With AM05, we obtain for Rh₂Si [Pnma] a length of lattice vector a of 5.332 Å, a b of 3.917 Å and a unit-cell edge length c of 7.394 Å. Experimentally, it has a = 5.41, b = 3.93, c = 7.38 Å (X-ray diffraction, on the paper's own axes). Calculations on Na₂Ti₂Sb₂O [I4/mmm] with r2SCAN+D4 (remark: in its own antiferromagnetic order) yield a net magnetic moment μ of 0.0 μB/atom. Calculations on D023 hafnium trialuminide with DFT-PBEsol yield an average volume per atom of 17 Å³/atom. Calculations on NaCl-type terbium mononitride with r2SCAN+D3 yield an average volume per atom of 15 Å³/atom. When TbN (Fm-3m) is measured, the volume is 15.01 Å³/atom (diffraction). With MS2, we obtain for VCl3 [R-3] a net magnetic moment μ of 0.5 μB/atom. With PET-OMat (a learned potential that was trained on PBE), at its own relaxed structure and not DFT's, we obtain for Hf₃Ge₂ [P4/mbm] a formation enthalpy of -0.7 eV atom⁻¹. Calculations on calcite (calcium carbonate) with B3LYP yield an average volume per atom of 13 Å³/atom. In experiments on CaCO3 (R-3c), the volume is 12.22 Å³/atom (diffraction). Calculations on La₄InSbS₉ [P4₁2₁2] with r2SCAN0 yield a calculated lowest direct bandgap of 4.17 eV. When it is measured, the optical gap is 2.07 eV.